Computed values

Task: estimate the PBEsol result for Ba2LaTaO6 (C2/m).
Answer: shear modulus (Hill average) 44.52 GPa, Young's modulus (Hill average) 120.1 GPa, Poisson's ratio (Hill average) 0.348, longitudinal speed of sound in a polycrystal 5.142 km/s and transverse speed of sound in a polycrystal 2.481 km/s

Task: estimate the MACE-MPA-0 (machine-learned potential) result for YCuAg (No. 12).
Answer: shear modulus (Hill average) 24.34 GPa, Young's modulus (Hill average) 65.92 GPa, Poisson's ratio (Hill average) 0.354, longitudinal speed of sound in a polycrystal 3.891 km/s, transverse speed of sound in a polycrystal 1.849 km/s and elastic Debye temperature 227.2 K

Task: estimate the PET-MAD-S 1.6 (machine-learned potential) result for Mg$_{2}$HgZnSe$_{4}$ (No. 115).
Answer: shear modulus (Hill average) 18.59 GPa, Young's modulus (Hill average) 49.59 GPa, elastic constant C11 79.02 GPa, elastic constant C12 26.97 GPa, elastic constant C13 43.00 GPa and elastic constant C33 63.65 GPa

Q: What does PBEsol give for C40 CrSi2 (P6222)?
A: The shear modulus (Hill average) is 167.2 GPa, the Young's modulus (Hill average) is 396.9 GPa, the elastic constant C11 is 434.6 GPa, the elastic constant C12 is 73.65 GPa and the elastic constant C13 is 111.9 GPa.
Experiment gives it a shear modulus of 153.3 GPa (single crystal), a Young's modulus of 354.6 GPa, a C11 of 372.2 GPa (single crystal), a C12 of 45.3 GPa (single crystal) and a C13 of 82.6 GPa (single crystal).

Task: estimate the PET-OMAD-S (machine-learned potential) result for InGa2Al2Sb5 (Imm2).
Answer: shear modulus (Hill average) 24.95 GPa, Young's modulus (Hill average) 63.74 GPa, Poisson's ratio (Hill average) 0.277, Vickers hardness (empirical estimate) 3.768 GPa, longitudinal speed of sound in a polycrystal 3.986 km/s and transverse speed of sound in a polycrystal 2.212 km/s

Task: estimate the MACE-MPA-0 (machine-learned potential) result for CaGaTaO5 (C2/c) (remark: doubtful: the cell is unstable against strain in DFT).
Answer: shear modulus (Hill average) 26.77 GPa, Young's modulus (Hill average) 73.10 GPa, Poisson's ratio (Hill average) 0.365, longitudinal speed of sound in a polycrystal 4.703 km/s, transverse speed of sound in a polycrystal 2.168 km/s and elastic Debye temperature 305.3 K

Task: estimate the PET-OMAD-S (machine-learned potential) result for Mg$_{2}$CuGaS$_{4}$ (No. 121).
Answer: shear modulus (Hill average) 24.07 GPa, Young's modulus (Hill average) 64.56 GPa, elastic constant C11 86.21 GPa, elastic constant C12 58.13 GPa, elastic constant C13 57.80 GPa and elastic constant C33 90.93 GPa

Q: What does MACE-MPA-0 (machine-learned potential) give for Mg2HgSTe2 (Imm2)?
A: The shear modulus (Hill average) is 14.06 GPa, the Young's modulus (Hill average) is 37.47 GPa, the Poisson's ratio (Hill average) is 0.332, the longitudinal speed of sound in a polycrystal is 3.461 km/s, the transverse speed of sound in a polycrystal is 1.735 km/s and the elastic Debye temperature is 182.9 K.

Q: What does PET-MAD-S 1.6 (machine-learned potential) give for LiBaN (No. 131)?
A: The shear modulus (Hill average) is 17.69 GPa, the Young's modulus (Hill average) is 47.42 GPa, the elastic constant C11 is 84.98 GPa, the elastic constant C12 is 19.41 GPa, the elastic constant C13 is 36.09 GPa and the elastic constant C33 is 98.81 GPa.

Q: What does PBEsol give for Mg2Cd2SeS3 (P1)?
A: The shear modulus (Hill average) is 16.02 GPa, the Young's modulus (Hill average) is 43.80 GPa, the highest zone-centre vibration of the computed cell is 353.6 cm⁻¹, the energy of mixing from MgCdS2 and MgCdSe2 in the P1 structure is 3.310 meV/atom, the Poisson's ratio (Hill average) is 0.367 and the longitudinal speed of sound in a polycrystal is 4.405 km/s.

Task: estimate the PBEsol result for Na$_{2}$MgGeTe$_{4}$ (No. 121).
Answer: shear modulus (Hill average) 8.59 GPa, Young's modulus (Hill average) 23.01 GPa, elastic constant C11 29.41 GPa, elastic constant C12 23.67 GPa, elastic constant C13 12.69 GPa and elastic constant C33 61.04 GPa

Q: What does MACE-MPA-0 (machine-learned potential) give for In$_{3}$AuO$_{6}$ (No. 2)?
A: The shear modulus (Hill average) is 48.78 GPa, the Young's modulus (Hill average) is 130.9 GPa, the highest zone-centre vibration of the computed cell is 582.1 cm⁻¹, the Poisson's ratio (Hill average) is 0.342, the longitudinal speed of sound in a polycrystal is 4.980 km/s and the transverse speed of sound in a polycrystal is 2.438 km/s.